Calculated properties

Compound & Space group & System & Theory & Result & measured \\
\hline
HgGeN2 & #187 & - & vdW-DF & volume 18.4 Å³ per atom & - \\
KZn2BO3Cl2 & #155 & biaxially strained by -1.6% in the (0001) plane & HSE06@PBE & calculated smallest direct gap 6.111 eV & - \\
CuAu-ordered Ga0.5In0.5Sb & - & - & MS2 & volume 31.3 Å³ per atom & - \\
Mn3Ga & #6 & biaxially strained by -0.75% in the (001) plane & GGA-PBE & density of states within about 0.2 eV of the Fermi level 0.903 states/eV per atom; largest spin moment on one atom 2.271 μB & unstrained Mn3Ga (I4/mmm): ordered moment = 3 μB (powder, for Mn, neutron diffraction) \\
HfSe2 & - & two-dimensional crystal, -0.5% in-plane biaxial strain & GGA-PBEsol & electron affinity 5.56 eV & - \\
BAlSbAs & P1 & - & GGA-PBEsol & energy relative to the Pm order with 50% unlike pairs -55.29 meV/atom & - \\
As5P3O12 & #1 & - & PBE+D3(BJ) & formation energy -1.36 eV per atom & - \\
WSO6 & #90 & - & GGA-PBEsol & mean electron effective mass 1.02 electron masses & - \\